## rhombohedral NaInS2 (R-3m, #166), (11-20) face, d_slab = 7.6 Å
DFT (PBEsol) results
surface energy γ: 0.5 J/m2

## HfSnS4 (P21), (100) surface, 18.6 Å film
DFT (PBEsol) results
surface energy γ: 0.5 J/m2

## cubic ZrCo2 (Fd-3m, #227), neutral Co vacancy, 24-atom simulation cell, Zr-rich chemical potentials
SevenNet-l3i5 (machine-learned potential) results
E_form: 1.5 eV

## YRe2SiC (Cmcm)
PET-MAD-S 1.6 (machine-learned potential) results
cell volume per atom: 15 Å³/atom

## tetragonal LiAgF2 (I-42d, #122)
DFT (PBE) results
lattice parameter along the a axis: 5.189 angstrom
lattice parameter c: 8.217 angstrom

## beta-quartz-type beryllium fluoride, (10-11) face, d_slab = 10.0 Å
PBE+D3(BJ) results
remark: doubtful: it includes the strain energy of another functional's geometry
surface energy γ: 0.7 J/m2

## monoclinic HgZn4S3Se2 (Cm, #8), neutral Se-on-S antisite (site 3 of 3), 30-atom cell, μi = μi(pure element)
PET-OMat-S+D3(BJ) (machine-learned potential) results
E_form: 0.4 eV

## β-HGaO2
rSCAN results
remark: doubtful: it includes the strain energy of another functional's geometry
formation energy from the elements: -1.7 eV atom⁻¹
experiment: HGaO2 (Pnma): formation enthalpy -705.1 kJ/mol, or -1.827 eV/atom (powder, from solubility measurements and heat-capacity entropy)

## orthorhombic MnNi2Ge2 (Cmcm, #63), (001) face, d_slab = 5.0 Å
DFT (PBE) results
average nearest-neighbor distance ⟨dNN⟩: 2.409 angstrom
geometric slab thickness excluding atomic radii: 2.980 angstrom
minimum nearest-neighbour distance: 2.357 angstrom

## zinc-blende ZnS (F-43m), (110) surface, 5.7 Å film
DFT (PBEsol) results
surface energy γ: 0.6 J/m2

## trigonal BaSr2Zr3O9 (P-3m1, #164)
rigid-ion Morse (force field) results
arithmetic mean of the Voigt and Reuss shear moduli: 101.5 GPa
Young's modulus (Voigt–Reuss–Hill average): 256.5 GPa
highest phonon frequency at q = 0 for the cell used in the calculation: 947.0 cm^-1
ν_VRH: 0.264
longitudinal sound velocity vl (polycrystalline): 7.537 km/s
polycrystalline transverse sound velocity: 4.268 km/s

## cubic K (potassium) (Im-3m, #229)
PET-OMAD-S (machine-learned potential) results
cell volume per atom: 71 Å³/atom
experiment: volume 72.23 Å³/atom (78 K, diffraction)

## SnSi7C8 (R3m), B substituting for C (site 7 of 8), 3.12% B
r2SCAN meta-GGA results
lattice parameter along the a axis: 3.143 angstrom
lattice parameter c: 62.14 angstrom
average distance from the dopant site to its 4 nearest neighbors: 1.949 angstrom
ΔV/V (per-atom volumes): 0.671 %

## B2 AlRu (Pm-3m, #221), (110) face, d_slab = 10.6 Å
r2SCAN meta-GGA results
remark: doubtful: it includes the strain energy of another functional's geometry
surface energy γ: 2.5 J/m2

## monoclinic HfSnS2Se2 (Pm, #6), 2D sheet, 1 monolayer
r2SCAN+rVV10 results
remark: doubtful
workfunction: 6.2 eV

## rhombohedral RuPdSi4 (R-3m, #166), (11-20) face, d_slab = 8.1 Å
DFT (PBE) results
surface energy γ: 1.1 J/m2

## hexagonal LuRh3B2 (P6/mmm, #191)
WC results
DOS near EF (about ±0.4 eV): 0.369 states/eV per atom

## BaH2 (Pnma)
optB88-vdW results
remark: doubtful: it includes the strain energy of another functional's geometry
formation energy from the elements: -0.6 eV atom⁻¹
experiment: formation enthalpy -178.7 kJ/mol (298 K, standard enthalpy quoted from the National Bureau of Standards tables)

## tetragonal Mg4ZrGeO8 (I-4, #82)
DFT (PBEsol) results
mean electronic dielectric constant ε∞: 3.175
directionally averaged long-wavelength refractive index: 1.782
linear birefringence (e-ray index minus o-ray index): -0.014

## monoclinic GaAlAs2 (Cm, #8), neutral Al-on-Ga antisite (site 2 of 4), supercell size: 32 atoms
DFT (PBEsol) results
average outward movement of the atoms coordinating the defect site: -0.006 angstrom
largest atomic shift in the host crystal: 0.007 angstrom

## ZrSnSSe3 (Cm), sheet, 2 layers
DFT-LDA results
DOS near EF (about ±0.2 eV): 0.216 states/eV per atom

## cubic LiGd3Ag4 (Im-3m, #229)
LAK results
remark: doubtful
DOS near EF (about ±0.4 eV): 0.623 states/eV per atom

## Cu2O (Pn-3m), (111) surface, 7.5 Å film
DFT (PBE) results
average nearest-neighbor distance ⟨dNN⟩: 1.859 angstrom
geometric slab thickness excluding atomic radii: 6.243 angstrom
minimum nearest-neighbour distance: 1.840 angstrom

## rutile (titanium dioxide), (110) face, d_slab = 13.1 Å
RPBE results
ionization potential: 7.0 eV
experiment: ionisation energy 8.2 eV ((110) face)